formula  symmetry  case  experimental value  functional  remark  computed bandgap [eV]
rhombohedral InGaS3  #160  -  InGaS3 (P61): band gap 2.73 eV (imaging spectroscopic ellipsometry)  r2SCAN0  -  2.10
orthorhombic Au3Ag2Zn  #65  -1% uniaxial strain parallel to [100]  -  PBEsol  -  0.00
orthorhombic Ti5Ni3Pd3Al  #44  9 GPa  -  r2SCAN  -  0.00
hexagonal CsRbNaAs  #186  -  -  DD-r2SCANH  -  1.13
Ti  Im-3m  -  band gap 0 eV (β (bcc), metallic, no gap)  PBEsol+SOC  -  0.00
Cu3AsS3Se  Cm  -  -  HSE12s  doubtful  0.59
tetragonal TiPtAl2  #123  -  -  mBEEF  -  0.00
Ti3Te4  R-3  -  -  r2SCAN  -  0.00
tetragonal AgBGeS4  #82  -  -  DSH  -  3.38
trigonal Mg2SiO4  #164  -  Mg2SiO4 (forsterite, Pnma): band gap 8.7 eV (300 K, normal-incidence specular reflectance)  HSE12s  -  7.07
tetragonal Zr3W2  #139  -0.8% uniaxial strain parallel to [001]  -  HSE03  -  0.00
α-As  -  +4.5% uniaxial strain parallel to [11-20]  unstrained As (amorphous): band gap 1.18 eV (300 K)  r2SCAN+rVV10  -  0.00
rhombohedral Pb3HgTe4  #166  -  -  HSE12  -  0.50
trigonal Mg3Pd4Ga2  #164  -  -  HSE12  -  0.00
monoclinic MnIrO4  #10  under biaxial strain of -2% in the (100) plane  -  r2SCAN+rVV10  doubtful  0.00
trigonal LaRh2O6  #162  -  -  PBEsol  -  0.00
wolframite-type MgMoO4  -  -  MgMoO4 (C2/m): band gap 4.97 eV (single crystal, optical absorption edge)  HSE06  -  3.92
tetragonal Co2PdNi9  #123  -  -  AM05  -  0.00
Ba3BiO  Pm-3m  -  -  MN12-SX  -  0.00
Cr2NiCu  P4/mmm  -  -  PBEsol+SOC  -  0.00
Ba4SrCdN2Bi2  Cmmm  -  -  HSE06  -  0.37
ScRhGe  P-62m  +0.8% uniaxial strain along [11-20]  -  PBEsol  -  0.00
tetragonal Yb4Sb2O  #139  -  -  PBE0  4f levels left out  1.80
InGaAlTe3  Cm  +1.6% biaxial strain in the (001) plane  -  HSE06+D3  -  1.83